DFT results

Task: estimate the PBEsol result for hexagonal Fe₃Sn (P6₃/mmc, hexagonal) (ε_[11̄00] = +0.5%, uniaxial).
Answer: volume 13.2 Å³/atom
Experimentally, unstrained Fe3Sn (P63/mmc) has a volume of 13.98 Å³/atom (diffraction).

Q: What does r2SCAN give for rhombohedral GdKSe₂ (R3̄m, rhombohedral) (lattice parameters set to GdTlSe₂ values)?
A: The bulk modulus is 38 GPa.

Task: estimate the optPBE-vdW result for 2H-NbS₂ (P6₃/mmc, hexagonal).
Answer: volume 20.4 Å³/atom

Q: What does WC give for O3-NaCoO₂?
A: The volume is 9.4 Å³/atom.

Q: What does AM05 give for pyrite-type GeO₂?
A: The volume is 8.7 Å³/atom.
As measured, GeO2 (P42/mnm) has a volume of 9.26 Å³/atom (diffraction).

Q: What does PBEsol give for Ba2NiPtRu2Ge4 (P-4m2) (+1.5% biaxial strain in the (001) plane)?
A: The density of states within about 0.2 eV of the Fermi level is 0.466 states/eV per atom and the mean in-plane stress, positive in tension is 1.595 GPa.

Q: What does PET-OMat-S+D3(BJ) (machine-learned potential) give for monoclinic C₄H₈Cl₂N₈Zn (P2₁/c, monoclinic) (P = 1.5 GPa)?
A: The volume is 10.7 Å³/atom.
In experiments on C4H8Cl2N8Zn (P21/c) at ambient pressure, the volume is 12.12 Å³/atom (293 K, diffraction).

Q: What does PBEsol give for orthorhombic Al₂SiO₅ (Cmcm, orthorhombic) (lattice parameters set to Al₂TiO₅ values)?
A: The bulk modulus is 152 GPa.
In the lab, unstrained Al2SiO5 (sillimanite, Pnma) shows a bulk modulus of 166.4 GPa (single crystal, Reuss average from single-crystal constants, Brillouin scattering).

Task: estimate the PBEsol result for CaLa2O4 (Fd-3m).
Answer: bulk modulus 97 GPa

Q: What does PBEsol+DMFT give for tetragonal Ni₁₂In₂AlGa (I4/mmm, tetragonal) (under biaxial strain of -2.4% in the (001) plane)?
A: The largest lasting moment of a d shell in the paramagnet is 0.177 μB, the largest instantaneous moment of a d shell is 1.004 μB and the mass enhancement of the quasiparticles is 1.727.

Task: estimate the LDA result for cubic Ta₃Os (Pm3̄n, cubic) (ε_[110] = +1.5%, uniaxial).
Answer: calculated band gap 0.00 eV

Task: estimate the PET-OMat-S (machine-learned potential) result for orthorhombic CoNi₄Ru₃ (Cmm2, orthorhombic) (remark: without LO-TO splitting).
Answer: highest zone-center phonon 270 cm-1